First-principles data

Crystal	Symmetry	Method	Remark	Highest optical phonon frequency at Γ [cm⁻¹]	experiment
rock-salt RbBr	Fm-3m	PET-MAD, harmonic, on a structure that the potential relaxed and DFT didn't	without LO-TO splitting	87	RbBr (Fm-3m): highest zone-centre phonon 88 cm⁻¹ (film, far-infrared transmission)